First-principles data

When Sn₇GeAs₈Se₈ (space group P2, no. 3) (at a pressure of 1 GPa) is calculated with PET-OMat-S+D3(BJ) (machine-learned potential), the cell volume per atom is 27 Å^3/atom.
When vacancy-ordered double perovskite cesium platinum iodide is calculated with DFT-HSE06, the cell volume per atom is 44 Å^3/atom. In the lab, it shows a volume of 38.59 Å³/atom (diffraction).
We ran DFT (LDA) on Pb2Si3 (space group R-3m) and found that its cell volume per atom is 26 Å^3/atom.
We ran SevenNet-0 (machine-learned potential) on Co₃Ge (space group Pm-3m, no. 221) and found that its cell volume per atom is 11 Å^3/atom.
We ran rev-vdW-DF2 on ZnTe (space group R-3m) and found that its cell volume per atom is 28 Å^3/atom. Experimentally, ZnTe (F-43m) has a volume of 28.08 Å³/atom (diffraction).
When Au₂LaGeSi (space group I4mm, no. 107) is calculated with DFT-HSE06, the cell volume per atom is 20 Å^3/atom.
When TlPbRbBr₆ (space group P312, no. 149) (under biaxial strain of +1.5% in the (11-20) plane) is calculated with DFT-r2SCAN, the cell volume per atom is 41 Å^3/atom.
We ran r2SCAN+D3(BJ)-ATM on ordered Al₀.₇₅Ga₀.₂₅O (space group C2, no. 5) and found that its cell volume per atom is 13 Å^3/atom.